stannite-type Cu2HgGeS4, -1% isotropic strain within the (110) plane by DFT-r2SCAN => volume 19.7 Å³/atom; vs experiment: unstrained Cu2HgGeS4 (I-42m): volume = 19.84 Å³/atom (diffraction)